Simulation summary

Crystal, Space group, System, experimental value, Method, Remark, Result
WSe3, #221, -, -, DFT (r2SCAN), -, density of states within about 0.2 eV of the Fermi level 0.689 states/eV per atom; mean Fermi velocity 5.735 10⁵ m/s
NbTaO5, #47, -, -, DFT (PBE), doubtful: it includes the strain energy of another functional's geometry, energy of formation -2.73 eV/atom
GaInN2, #156, at 6 GPa, -, GFN1-xTB (tight binding), -, volume 14.1 Å³/atom
NbZrPb2O6, #160, -, -, SevenNet-0 (machine-learned potential), -, lowest optical phonon at the zone centre (negative if imaginary) -49.76 cm⁻¹
Hf3PbC2Ge2, #35, -, -, DFT (r2SCAN), -, energy of formation 0.09 eV/atom
AlScInN3, #4, lattice parameters set to InGaAlN3 values, -, hybrid DFT (HSE06), -, calculated band gap 4.07 eV
VZnO3, #63, -, -, vdW-DF, -, mean electron mass 1.58 m_e
VGaCSi, #156, -, -, DFT-LDA, -, net moment 0.11 μB/atom
Cd4S3Te, #8, -, -, AM05, doubtful: it includes the strain energy of another functional's geometry, energy of formation -0.50 eV/atom
WTa, #65, "uniaxial [100] strain of +3%, laterally clamped", -, RPBE, -, "density of states within about 0.2 eV of the Fermi level 0.802 states/eV per atom; mean Fermi velocity 5.874 10⁵ m/s; energy relative to the unstrained cell 15.54 meV/atom; uniaxial stress, positive in tension 9.379 GPa"
Bi4O4Cl3Br, #38, "(001) biaxial strain, ε = -1.5%", -, PBE+D3(BJ), -, longest distance from Cl to its first shell of neighbours 3.979 Å; strain normal to the (001) plane 2.355 %
wurtzite CdS, -, "(11-20) biaxial strain, ε = +1.2%", "unstrained CdS (wurtzite, P63mc): hole mass = 0.8 m_e", DFT-LDA, -, "hole mass (harmonic mean over directions) 0.293 m_e; energy relative to the unstrained cell 1.719 meV/atom; mean in-plane stress, positive in tension 1.077 GPa"
Ge3Hf3N8, P-6, -2% biaxial strain in the (0001) plane, -, HSE06@PBE, -, calculated smallest direct gap 2.805 eV
NbZr2CN2, #8, "Cm site ordering, fraction of unlike pairs = 67%", -, DFT (PBEsol), -, energy of formation -1.04 eV/atom
Cd16Fe7Ti6, #225, -, -, DFT (PBE), -, net moment 0.42 μB/atom
Al2Ga2InSb5, #8, -, -, DFT (PBE), doubtful: the gap is so narrow that the bands may be inverted, mean electron mass 0.02 m_e
Sn2Ni3Sb2, #8, "(001) biaxial strain, ε = -1.5%", -, DFT (PBEsol), -, "density of states within about 0.2 eV of the Fermi level 0.399 states/eV per atom; energy relative to the unstrained cell 4.791 meV/atom; mean in-plane stress, positive in tension -2.821 GPa"
Hf2NbCr2C5, R3m, spins ferromagnetic, -, DFT (PBE), -, net moment 0.27 μB/atom
Fe2LuO4, #12, "under biaxial strain of +2% in the (001) plane, other dimensions fixed", "unstrained Fe2LuO4 (R-3m): net moment = 0.414 μB/atom (a saturated moment, from the magnetisation)", PW91, -, net moment 0.00 μB/atom
L10 PtPd, -, -, -, SevenNet-0 (machine-learned potential), without LO-TO splitting, top optical phonon 133 cm-1
CrCl3, -, 2D form, -, DFT-LDA, -, ionization energy 6.70 eV
AlGaN2, #156, -, -, DFT-LDA, -, hole mass (harmonic mean over directions) 0.678 m_e
SbInSe2Te, R3m, -, -, optB88-vdW, doubtful: the gap is so narrow that the bands may be inverted, hole mass (harmonic mean over directions) 0.348 m_e
InBiSe2Te, #160, -, -, PBE+D3(BJ), -, calculated band gap 0.31 eV